Calculated properties

Formula  Symmetry  System  Functional  Result  experiment
Mo₂N  P6₃/mmc  -  SevenNet-0 (machine-learned potential)  enthalpy of formation -0.31 eV atom⁻¹  Mo2N (phase not stated): formation enthalpy = -19.5 kcal/mol (298 K)
Ti6Al2C  P-62m  on the lattice of Ti6Ga2C  r2SCAN+SOC  DOS within ~0.2 eV of EF 0.592 states/eV per atom  -
MnP  Cmcm  -  HSE06 hybrid DFT  cell volume per atom 11.0 Å3/atom  MnP (Pnma): volume = 12.34 Å³/atom (diffraction)
3R-WS₂  -  [112̄0], [0001] shear strain component = +6.75%  r2SCAN+D3(BJ)  calculated minimum direct band gap 1.958 eV  unstrained WS2 (3R, R3m): smallest direct gap = 2.06 eV (77 K, A exciton transition energy, exciton binding not added)